DFT results

At the r2SCAN+rVV10 level, orthorhombic Cs2RbInBiAs (space group Ima2) shows a bulk elastic modulus of 14 GPa.
At the DFT (r2SCAN) level, orthorhombic MgAg3Ga2 (space group Pmmn) shows a bulk elastic modulus of 82 GPa.
At the DFT (r2SCAN) level, baddeleyite-type TiO2 (space group P2_1/c) shows a bulk elastic modulus of 186 GPa. In the lab, TiO2 (P21/c) shows a bulk modulus of 304 GPa (powder, X-ray diffraction at 15-42 GPa).
At the DFT (r2SCAN) level, CsHgSbTe3 (space group Cc) shows a bulk elastic modulus of 13 GPa.
At the DFT (r2SCAN) level, AgCdVO4 (space group Pnma) shows a bulk elastic modulus of 105 GPa.
According to DFT (r2SCAN), tetragonal ZnTiN2 (space group I-42d) has a bulk elastic modulus of 172 GPa.
According to DFT (r2SCAN), tetragonal Ba2IrH5 (space group P4/nmm) has a bulk elastic modulus of 39 GPa.
At the DFT-PBEsol level, tetragonal Ta2Nb2Re3 (space group I4/mmm) shows a bulk elastic modulus of 279 GPa.
At the DFT-PBEsol level, rhombohedral Ti5Ag2C3 (space group R-3m) shows a bulk elastic modulus of 152 GPa.
According to r2SCAN+rVV10, rhombohedral GaRhSe3 (space group R3m) has a bulk elastic modulus of 48 GPa.
According to DFT (r2SCAN), tetragonal BeGa2GeN4 (space group I-4) has a bulk elastic modulus of 202 GPa.
At the r2SCAN+U level, monoclinic K15NaNi8O16 (space group Cm) shows a bulk elastic modulus of 35 GPa.